{"formula": "cubic perovskite lanthanum iron oxide", "case": "pressurized to 2.5 GPa", "xc": "PW91", "electronic density of states near the Fermi level (within about 0.2 eV) [states/eV per atom]": 0.491, "degree of spin polarisation around EF [%]": -58.30}
{"formula": "NbHfPb2O6", "sg": "P4/mmm", "xc": "GGA-PBE", "unit cell dimension a [angstrom]": 4.116, "lattice parameter c [angstrom]": 8.251, "mass per unit volume [g/cm^3]": 9.286, "mean NN distance [angstrom]": 2.219}
{"formula": "NbTiCSi", "sg": "P4/mmm", "xc": "MACE-MPA-0 (machine-learned potential)", "lowest ω_opt(Γ) (< 0 if imaginary) [1/cm]": 51.06}
{"formula": "Nb2Ta3C5", "sg": "C2/m", "xc": "PET-OMAD-S (machine-learned potential)", "isotropic shear modulus μ (Hill approximation) [GPa]": 146.8, "E_Hill [GPa]": 377.8, "Poisson's ratio from the Hill-averaged bulk and shear moduli": 0.286, "vL (polycrystal) [km s⁻¹]": 6.412, "S-wave velocity of the polycrystalline material [km s⁻¹]": 3.509, "Debye temperature derived from elastic moduli [K]": 524.1}
{"formula": "Cu4SeTe3", "sg": "P-6m2", "xc": "PET-OMat-S (machine-learned potential)", "V/N [Å3/atom]": 20}
{"formula": "Zn5CdS3Se3", "sg": "Cm", "xc": "SevenNet-0 (machine-learned potential)", "remark": "without LO-TO splitting", "highest-frequency Γ mode without LO–TO splitting [1/cm]": 274}
{"formula": "Ni3Y2SbCl", "sg": "R3m", "xc": "MACE-MPA-0 (machine-learned potential)", "lowest ω_opt(Γ) (< 0 if imaginary) [1/cm]": 59.34}
{"formula": "PbSnCa4O8", "sg": "P2/m", "case": "(100)-plane biaxial strain: -3%", "xc": "r²SCAN", "V/N [Å3/atom]": 13}
{"formula": "Co2Sc3Ge3", "sg": "Cmcm", "xc": "r²SCAN", "electronic density of states near the Fermi level (within about 0.4 eV) [states/eV per atom]": 0.597}
{"formula": "MgZnO2", "sg": "P3m1", "case": "+2% biaxial strain in the (10-10) plane", "xc": "GGA-PBEsol", "remark": "doubtful", "hole eff. mass (directional harmonic avg.) [m₀]": 0.731}
{"formula": "vanadium(III) nitride", "sg": "P63mc", "case": "pressurized to 9 GPa", "xc": "BLYP", "D(EF) [states/eV per atom]": 0.507, "⟨vF⟩ [10⁵ m/s]": 2.325, "enthalpy difference with respect to the B1 phase [meV per atom]": 166.4}
{"formula": "olivine-type lithium iron(II) arsenate", "xc": "GGA-PBEsol", "V/N [Å3/atom]": 11}
{"formula": "PtTiSe4", "sg": "P2/m", "xc": "rev-vdW-DF2", "V/N [Å3/atom]": 22}
{"formula": "Ge3Si3N8", "sg": "Imm2", "xc": "PET-OMAD-S (machine-learned potential)", "V/N [Å3/atom]": 9}
{"formula": "B1 zinc monoxide", "xc": "GGA-PBEsol", "V/N [Å3/atom]": 10, "observed": "ZnO (P63mc): volume = 11.90 Å³/atom (293 K, diffraction)"}
{"formula": "tungsten(VI) sulfide", "sg": "P21/c", "xc": "HSE06@PBE", "remark": "doubtful: the k-mesh, or the interpolation on it, may be too coarse", "theoretical E_gap [eV]": 1.5}